Calculated properties

Compound & Symmetry & System & Method & Remark & Result & measured \\
\hline
InAlPAs & Pmm2 & - & PBE0@PBE & - & calculated band gap 2.3 eV & - \\
YScTa$_2$O$_8$ & P2 & - & MACE-MPA-0 (machine-learned potential) & - & average volume per atom 13 Å³ per atom & - \\
wurtzite mercury sulfide & P6$_3$mc & - & PET-MAD-S 1.6 (machine-learned potential) & - & bulk elastic modulus 54 GPa & HgS (cinnabar, P3121): bulk modulus 19.4 GPa (powder, compressibility data) \\
Ge$_3$Si$_3$N$_8$ & R3 & +2.4% biaxial strain in the (10-10) plane, other dimensions held & HSE06@PBE & - & calculated lowest direct bandgap 3.758 eV & - \\
TaMo$_2$S$_5$Se & - & isolated sheet & optB88-vdW & doubtful & work function 6.0 eV & - \\
ZrTi$_3$O$_8$ & P$\bar{4}$m2 & - & rigid-ion Morse (force field) & - & average volume per atom 12 Å³ per atom & - \\
SrCa$_3$F$_8$ & Pm$\bar{3}$m & +3% uniaxial strain along [111], other dimensions held & DFT (PBEsol) & without LO-TO splitting & highest phonon wavenumber at q = 0 (without LO–TO splitting) 380 cm⁻¹ & - \\
purple plague (AuAl$_2$) & - & on the lattice of AuGa2 & optB88-vdW & - & calculated band gap 0.0 eV & unstrained AuAl2 (Fm-3m): band gap 0 eV (a metal, no gap) \\
C36 Laves phase NbCo$_2$ & - & at 10 GPa & DFT (PBEsol) & - & average volume per atom 12 Å³ per atom & NbCo2 (Fd-3m) at ambient pressure: volume 12.95 Å³/atom (diffraction) \\
Sr$_2$AlNbO$_6$ (strontium aluminum niobate) & P4/mmm & - & r2SCAN meta-GGA & doubtful & electron band mass 0.43 m_0 & - \\
ScYAl2N4 & P-42m & - & DFT (PBE) & - & E$_{form}$ -1.3 eV/atom & - \\
dolomite-type SrB$_2$SnO$_6$ & - & +2% biaxial strain in the (0001) plane & PET-MAD-S 1.6 (machine-learned potential) & - & average volume per atom 12 Å³ per atom & unstrained SrB2SnO6 (R-3): volume 11.82 Å³/atom (diffraction) \\